First-principles data

r2SCAN meta-GGA run on tetragonal NbV₃Mo₄ in P4/mmm, tetragonal finished: cell volume per atom = 14.9 Å^3/atom
r2SCAN meta-GGA run on cubic TiVRhGa in F4̄3m, cubic finished: cell volume per atom = 14.4 Å^3/atom
r2SCAN meta-GGA run on tetragonal BaPd₂S₃ in P4₁2₁2, tetragonal finished: cell volume per atom = 23.9 Å^3/atom
r²SCAN+rVV10 run on monoclinic thallous thiocarbonate (Tl₂CS₃) in C2/c, monoclinic finished: cell volume per atom = 23.7 Å^3/atom
r2SCAN meta-GGA run on tetragonal Cu₂AuGaSe₄ in I4̄2m, tetragonal finished: cell volume per atom = 22.2 Å^3/atom
r2SCAN meta-GGA run on monoclinic NaLi₂Np₃Se₆ in C2/m, monoclinic finished: cell volume per atom = 25.6 Å^3/atom
r2SCAN meta-GGA run on hexagonal YNi₃Al₂ in P6/mmm, hexagonal finished: cell volume per atom = 14.7 Å^3/atom
r²SCAN+rVV10 run on trigonal KPbBiBr₆ in P3̄1c, trigonal finished: cell volume per atom = 37.4 Å^3/atom
r2SCAN meta-GGA run on monoclinic KHg(SCN)₃ in P2₁/m, monoclinic finished: cell volume per atom = 21.0 Å^3/atom [experiment: volume = 20.79 Å³/atom (293 K, diffraction)]
r²SCAN+U run on monoclinic Fe₃Am(BO₃)₄ in C2, monoclinic finished: cell volume per atom = 10.2 Å^3/atom
r2SCAN meta-GGA run on Ra3HfSn2O9 in P-3m1 finished: cell volume per atom = 14.7 Å^3/atom
r²SCAN+U run on orthorhombic K₂UCl₅ in Pnma, orthorhombic finished: cell volume per atom = 28.3 Å^3/atom
r2SCAN meta-GGA run on LaTiAsO in P4/nmm finished: cell volume per atom = 19.6 Å^3/atom
r2SCAN meta-GGA run on orthorhombic Ca₃Au₇Sn₂Ge₂ in Imm2, orthorhombic finished: cell volume per atom = 21.1 Å^3/atom
r2SCAN meta-GGA run on monoclinic Ca₈Ga₂Si in C2/m, monoclinic finished: cell volume per atom = 30.3 Å^3/atom
r²SCAN+rVV10 run on tetragonal Sr₂SnSb₂ in P4/mbm, tetragonal finished: cell volume per atom = 32.3 Å^3/atom
r2SCAN meta-GGA run on tetragonal Sc₃Ag₂ in I4/mmm, tetragonal finished: cell volume per atom = 21.0 Å^3/atom
r²SCAN+rVV10 run on Cs2KAu3Bi2 in R-3m finished: cell volume per atom = 35.6 Å^3/atom
r2SCAN meta-GGA run on monoclinic MgTi₃Zn₆ in P2₁/m, monoclinic finished: cell volume per atom = 15.4 Å^3/atom
r2SCAN meta-GGA run on hexagonal CaLaIn in P6₃/mmc, hexagonal finished: cell volume per atom = 32.2 Å^3/atom
r²SCAN+rVV10 run on trigonal KCaHoBr₆ in P3̄1c, trigonal finished: cell volume per atom = 35.1 Å^3/atom
r2SCAN meta-GGA run on rhombohedral InTiS₂ in R3̄m, rhombohedral finished: cell volume per atom = 21.3 Å^3/atom
r2SCAN meta-GGA run on Li2LaPrO2Se2 in P4mm finished: cell volume per atom = 18.9 Å^3/atom
r²SCAN+rVV10 run on KReH2Cl8 in P-1 finished: cell volume per atom = 22.7 Å^3/atom
r2SCAN meta-GGA run on tetragonal TiPt₆Sb in P4/mmm, tetragonal finished: cell volume per atom = 15.9 Å^3/atom
r²SCAN+rVV10 run on monoclinic Hg₃PaS₂Cl₆ in C2/m, monoclinic finished: cell volume per atom = 27.5 Å^3/atom
r²SCAN+rVV10 run on trigonal Ni₂PdTe₆ in P3̄1m, trigonal finished: cell volume per atom = 23.3 Å^3/atom
r2SCAN meta-GGA run on orthorhombic Ca₂Zn₂Sn in Cmmm, orthorhombic finished: cell volume per atom = 23.6 Å^3/atom
r2SCAN meta-GGA run on orthorhombic Y₂Mg₃Ag₉ in C222, orthorhombic finished: cell volume per atom = 19.5 Å^3/atom
r2SCAN meta-GGA run on monoclinic Rb₂RhF₈ in C2/m, monoclinic finished: cell volume per atom = 20.1 Å^3/atom
r²SCAN+rVV10 run on monoclinic Rb₃NaAg₂As₂ in Pm, monoclinic finished: cell volume per atom = 30.3 Å^3/atom
r2SCAN meta-GGA run on tetragonal CaSc₂Zn₃ in P4/mmm, tetragonal finished: cell volume per atom = 20.1 Å^3/atom